Calculated properties

Formula & Symmetry & Case & Theory & Remark & Result & measured \\
\hline
HfTiPd6 & P4/mmm & - & r2SCAN meta-GGA & - & cell parameter a 3.941 Å; unit cell dimension c 15.73 Å; theoretical density 11.76 g/cc; mean NN distance 2.764 Å & - \\
In5AlP5Sb & Pmm2 & - & r2SCAN meta-GGA & - & cell parameter a 4.198 Å; lattice constant b 4.198 Å; unit cell dimension c 17.79 Å; theoretical density 4.648 g/cc; mean NN distance 2.545 Å; shortest Al nearest-neighbour distance 2.427 Å & - \\
Y6As2SbBi3 & C2/m & -3% uniaxial strain along [100] & r2SCAN meta-GGA & - & cell parameter a 18.36 Å; lattice constant b 4.348 Å; unit cell dimension c 8.705 Å; theoretical density 6.999 g/cc; mean NN distance 2.951 Å; shortest As nearest-neighbour distance 2.876 Å & - \\
monoclinic GeIBr₂ & C2/m, monoclinic & at 2 gigapascals & HSE06+D3 & - & cell parameter a 6.744 Å; lattice constant b 11.21 Å; unit cell dimension c 7.588 Å; theoretical density 4.429 g/cc; mean NN distance 2.333 Å; shortest Ge nearest-neighbour distance 2.286 Å & - \\
trigonal AuCuIn₂ & P3m1, trigonal & - & DFT (PBEsol) & - & cell parameter a 3.204 Å; unit cell dimension c 8.734 Å; theoretical density 10.48 g/cc; mean NN distance 2.698 Å & - \\
tetragonal Bi₂OS₂ & P4/nmm, tetragonal & at 8 gigapascals & HSE06+D3 & - & cell parameter a 3.855 Å; unit cell dimension c 13.15 Å; theoretical density 8.463 g/cc; mean NN distance 2.443 Å; shortest S nearest-neighbour distance 2.443 Å; longest S bond length in the first coordination shell 2.733 Å & Bi2OS2 (tetragonal layered, CeOBiS2 type, P4/nmm) at ambient pressure: a = 3.961, c = 13.802 Å (300 K, synchrotron powder XRD) \\
tetragonal Fe₆CoSi & P4/mmm, tetragonal & under biaxial strain of +1% in the (110) plane & DFT (PBEsol) & - & cell parameter a 3.937 Å; unit cell dimension c 5.604 Å; theoretical density 8.072 g/cc; mean NN distance 2.416 Å; shortest Si nearest-neighbour distance 2.417 Å; longest Si bond length in the first coordination shell 2.417 Å & - \\
monoclinic SiC (silicon carbide) & P2₁/m, monoclinic & at 2.5 gigapascals & r2SCAN meta-GGA & - & cell parameter a 4.340 Å; lattice constant b 2.915 Å; unit cell dimension c 6.599 Å; theoretical density 3.190 g/cc; mean NN distance 1.725 Å & SiC (carborundum) at ambient pressure: density 3.17 g/cm³ \\
tetragonal Ba₂ScTaO₆ & P4/mmm, tetragonal & -1.5% uniaxial strain parallel to [001] & DFT (PBEsol) & - & cell parameter a 4.097 Å; unit cell dimension c 8.154 Å; theoretical density 7.237 g/cc; mean NN distance 2.158 Å; shortest O nearest-neighbour distance 1.934 Å; longest O bond length in the first coordination shell 2.143 Å & - \\
tetragonal Mg₂SnSiN₄ & I-42m, tetragonal & at 4.5 gigapascals & HSE06 hybrid DFT & - & cell parameter a 4.462 Å; unit cell dimension c 9.393 Å; theoretical density 4.465 g/cc; mean NN distance 1.863 Å; shortest Sn nearest-neighbour distance 2.062 Å; longest Sn bond length in the first coordination shell 2.062 Å & - \\
monoclinic In₃AlGaPAs₄ & C2, monoclinic & under biaxial strain of -4.5% in the (100) plane & HSE06 hybrid DFT & - & cell parameter a 6.138 Å; lattice constant b 28.19 Å; unit cell dimension c 5.600 Å; theoretical density 5.290 g/cc; mean NN distance 2.479 Å; shortest In nearest-neighbour distance 2.521 Å & - \\
orthorhombic CsGaTe₂ & Ama2, orthorhombic & - & HSE06 hybrid DFT & - & cell parameter a 6.850 Å; lattice constant b 14.06 Å; unit cell dimension c 8.029 Å; theoretical density 3.932 g/cc; mean NN distance 2.947 Å; shortest Ga nearest-neighbour distance 2.624 Å & - \\
tetragonal YCrGa₅ & P4/mmm, tetragonal & (001)-layered antiferromagnetic order & DFT (PBEsol) & - & cell parameter a 4.240 Å; unit cell dimension c 6.863 Å; theoretical density 6.588 g/cc; mean NN distance 2.643 Å & - \\
rhombohedral Zr₂BiAs & R-3m, rhombohedral & - & r2SCAN meta-GGA & - & cell parameter a 3.983 Å; unit cell dimension c 20.38 Å; theoretical density 8.299 g/cc; mean NN distance 2.777 Å & - \\
tetragonal Ru₄Ir₅ & I4/mmm, tetragonal & - & r2SCAN meta-GGA & - & cell parameter a 8.097 Å; unit cell dimension c 3.813 Å; theoretical density 18.14 g/cc; mean NN distance 2.662 Å & - \\
tetragonal PbSrSn₂O₆ & P4/mmm, tetragonal & at 6 gigapascals & r2SCAN meta-GGA & - & cell parameter a 4.029 Å; unit cell dimension c 8.060 Å; theoretical density 7.971 g/cc; mean NN distance 2.179 Å; mean Sn-site bond distance (CN = 6) 2.015 Å & - \\
tetragonal ScPt₂Cd & P4/mmm, tetragonal & at 20 gigapascals & r2SCAN meta-GGA & - & cell parameter a 3.307 Å; unit cell dimension c 5.748 Å; theoretical density 14.46 g/cc; mean NN distance 2.741 Å; shortest Pt nearest-neighbour distance 2.737 Å; longest Pt bond length in the first coordination shell 2.906 Å & - \\
Mn3Si & Fm-3m & -0.5% uniaxial strain along [111] & DFT (PBEsol) & doubtful & cell parameter a 5.561 Å; theoretical density 7.452 g/cc; mean NN distance 2.398 Å; shortest Mn nearest-neighbour distance 2.398 Å; longest Mn bond length in the first coordination shell 2.411 Å; mean strain normal to the load axis 0.117 % & unstrained Mn3Si (BiF3 type, Fm-3m): a = 5.722 Å (superstructure cell); unstrained Mn3Si (low temperature form, Fm-3m): density 6.71 g/cm³ (pycnometry) \\
Fe5Pb & P4/mmm & no spin & DFT (PBEsol) & - & cell parameter a 2.913 Å; unit cell dimension c 8.711 Å; theoretical density 10.92 g/cc; mean NN distance 2.435 Å & - \\
NbS & P-6m2 & +0.75% uniaxial strain along [1-100] & r2SCAN meta-GGA & - & cell parameter a 3.317 Å; unit cell dimension c 3.308 Å; theoretical density 6.614 g/cc; mean NN distance 2.526 Å; shortest S nearest-neighbour distance 2.526 Å; longest S bond length in the first coordination shell 2.530 Å & unstrained NbS (P-6m2): a = 3.35, c = 3.2 Å (diffraction) \\
rhombohedral Mg₂ScWO₆ & R3, rhombohedral & 75% unlike-species pairs, R3 ordering & r2SCAN meta-GGA & - & cell parameter a 5.201 Å; unit cell dimension c 13.94 Å; theoretical density 5.697 g/cc; mean NN distance 1.997 Å & - \\
WAlO4 & C2/m & +1% biaxial strain in the (100) plane & HSE06 hybrid DFT & - & cell parameter a 9.017 Å; lattice constant b 5.771 Å; unit cell dimension c 4.602 Å; theoretical density 7.628 g/cc; mean NN distance 1.902 Å; shortest W nearest-neighbour distance 1.905 Å & WAlO4 (C2/m): a = 9.069, b = 5.705, c = 4.541 Å (X-ray diffraction, on the paper's own axes); unstrained WAlO4 (C2/m): density 7.69 g/cm³ (single crystal) \\
C5H8O3S2 & P21/c & at 2 GPa & HSE06+D3 & - & cell parameter a 4.565 Å; lattice constant b 13.86 Å; unit cell dimension c 11.10 Å; theoretical density 1.724 g/cc; mean NN distance 1.187 Å; shortest C nearest-neighbour distance 1.087 Å & C5H8O3S2 (P21/c): a = 4.739, b = 14.784 Å (single crystal, 150 K, single-crystal X-ray diffraction, on the paper's own axes) \\
Ni5GaSe2 & I4/mmm & -1% biaxial strain in the (001) plane & r2SCAN+rVV10 & - & cell parameter a 3.513 Å; unit cell dimension c 18.49 Å; theoretical density 7.583 g/cc; mean NN distance 2.347 Å; shortest Ga nearest-neighbour distance 2.484 Å; longest Ga bond length in the first coordination shell 2.503 Å & - \\